Simulation summary

| compound | space group | system | experiment | method | remark | result |
|---|---|---|---|---|---|---|
| hexagonal HfZrCS | P6$_3$mc, no. 186 | - | - | r2SCAN | - | cell parameter a 3.403 Å; c-axis lattice parameter 12.12 Å |
| RuCo4Al5 | Cmmm | - | - | PET-OMat-S (machine-learned potential) | - | enthalpy of formation -0.62 eV atom⁻¹ |
| rhombohedral Al$_8$C$_3$N$_4$ | R$\bar{3}$m, no. 166 | boron on the carbon site (BC) (6-fold site), 1 in 9 | - | r2SCAN | - | cell parameter a 3.228 Å; c-axis lattice parameter 55.15 Å; average nearest-neighbor distance at the 6-coordinate dopant site 2.105 Å; change in cell volume per atom 0.515 % |
| Cu2GeSeTe2 | Imm2 | (100) surface, 6.4 Å film | - | PBEsol | - | workfunction 4.67 eV |
| tetragonal Y$_3$Sc$_4$InN$_8$ | P$\bar{4}$m2, no. 115 | phosphorus on the nitrogen site (PN) (site 2 of 4), 1 in 16 | - | HSE06 | - | calculated largest energy gap near the Fermi level 0.828 eV; calculated occupied-unoccupied gap 0.828 eV |
| monoclinic Pb$_3$Sn$_3$Se$_2$Te$_4$ | Cm, no. 8 | - | - | r2SCAN | - | cell parameter a 15.17 Å; cell parameter along the b axis 4.472 Å; c-axis lattice parameter 12.97 Å |
| tetragonal LaGa$_3$Al | I4mm, no. 107 | - | - | HSE06 | - | calculated energy band gap 0.00 eV |
| monoclinic ZrPtSe$_4$ | C2/m, no. 12 | ultrathin sheet, 1 layer | - | r2SCAN+D3(BJ) | - | ionization potential (IP) 5.56 eV |
| trigonal Pt$_2$Al$_3$ | P$\bar{3}$m1, no. 164 | - | a = 4.207, c = 5.173 Å (Ni2Al3 type, powder XRD with LaB6 standard) | r2SCAN | - | cell parameter a 4.212 Å; c-axis lattice parameter 5.186 Å |
| Sr4BiBr5 | C2/m | - | - | r2SCAN+D4 | - | mean atomic volume 38.2 A^3/atom |
| orthorhombic InMnTiS$_3$ | Cmcm, no. 63 | - | - | PBEsol | not the ground state | D(E) averaged from about 0.4 eV below to about 0.4 eV above E$_F$ 0.551 states/eV per atom; spin polarization near E$_F$ -31.45 %; maximum site-projected spin moment 2.678 μ_B |
| TiWMn4 | F-43m | neutral Ti vacancy, 24-atom cell | - | LDA | - | D(E) averaged from about 0.4 eV below to about 0.4 eV above E$_F$ 1.402 states/eV per atom |
| orthorhombic Ca$_2$MgS$_3$ | Immm, no. 71 | - | - | r2SCAN+D3(BJ) | doubtful | electron band mass 0.43 m_0 |
| rhombohedral potassium hexafluorophosphate | R$\bar{3}$, no. 148 | (11$\bar{2}$0)-oriented surface, 7.3 Å film | - | HSE06 | - | calculated smallest valence-to-conduction band gap at the same k-point 9.625 eV |
| orthorhombic Sn$_6$SiGe$_3$ | Imm2, no. 44 | - | - | PET-OMAD-S (machine-learned potential) | - | bulk elastic modulus 49 GPa |
| hexagonal TiNbCN | P$\bar{6}$m2, no. 187 | - | - | vdW-DF3-opt1 | - | D(E) averaged from about 0.4 eV below to about 0.4 eV above E$_F$ 0.487 states/eV per atom |
| triclinic Ga$_3$Al$_2$InSb$_3$As$_3$ | P1, no. 1 | - | - | r2SCAN0 | doubtful | calculated energy band gap 1.43 eV |
| SnSe | - | (110) film, about 8 Å thick, with S for the outermost Se | - | PBEsol | - | CBM depth below vacuum 3.88 eV |
| RhCo8 | I4/mmm | - | - | SevenNet-0 (machine-learned potential) | - | lowest zone-centre optic mode frequency (negative when imaginary) 124.5 cm-1 |
| trigonal CoAuCu$_4$Sn$_6$ | P$\bar{3}$m1, no. 164 | - | - | r2SCAN | - | mean atomic volume 18.9 A^3/atom |
| Li3TeF | Pm-3m | - | - | PBEsol | - | bulk elastic modulus 43 GPa |
| chalcopyrite CuAlSe2 | I-42d | Sn substituting for Se, 1 in 16 | - | PBEsol | doubtful | M$_{tot}$ per cell 0.220 μ_B; maximum site-projected spin moment 0.036 μ_B |
| monoclinic Ru$_2$GeSi | P2$_1$, no. 4 | (001)-oriented surface, 9.5 Å film | - | r2SCAN | - | workfunction 4.61 eV |
| YZrCoNiAl | Pmm2 | - | - | PBEsol | - | mean atomic volume 16.7 A^3/atom |
| tetragonal Hg$_2$Zn$_3$Te$_5$ | I$\bar{4}$m2, no. 119 | (100)-oriented surface, 6.6 Å film | - | PBEsol | - | ionization potential (IP) 4.92 eV |
| tetragonal ZrIrPt$_2$ | P4/mmm, no. 123 | hafnium on the zirconium site (HfZr), 1 in 8 | - | optB88-vdW | - | D(E) averaged from about 0.4 eV below to about 0.4 eV above E$_F$ 0.547 states/eV per atom |
| monoclinic Ti$_2$TeSe$_6$ | C2/m, no. 12 | ultrathin sheet, 1 layer | - | r2SCAN+D3(BJ) | - | mean distance to the closest neighbouring atom 2.571 Å; thickness between the outermost atoms 3.136 Å; cell parameter a 3.687 Å; cell parameter along the b axis 19.41 Å |
| tetragonal Y$_2$PdAu$_3$Ga$_4$ | P$\bar{4}$m2, no. 115 | - | - | PBEsol | - | D(E) averaged from about 0.4 eV below to about 0.4 eV above E$_F$ 0.479 states/eV per atom |
| cubic CrPt$_6$Cu | Fm$\bar{3}$m, no. 225 | - | - | r2SCAN | - | D(E) averaged from about 0.4 eV below to about 0.4 eV above E$_F$ 1.024 states/eV per atom; spin polarization near E$_F$ 14.31 %; maximum site-projected spin moment 3.325 μ_B |
| orthorhombic Ca$_2$MgWN$_4$ | Pmn2$_1$, no. 31 | (110)-oriented surface, 9.5 Å film | - | optB86b-vdW | - | CBM depth below vacuum 1.96 eV |
| PbTi3O7 | P21/m | Ta substituting for Ti (site 3 of 3), 1 in 12 | - | PBEsol | - | substitution energy E$_{sub}$ 1.15 eV |
| rhombohedral silver indium diselenide | R$\bar{3}$m, no. 166 | cadmium on the indium site (CdIn), 1 in 7 | - | OFR2 | - | D(E) averaged from about 0.4 eV below to about 0.4 eV above E$_F$ 0.380 states/eV per atom |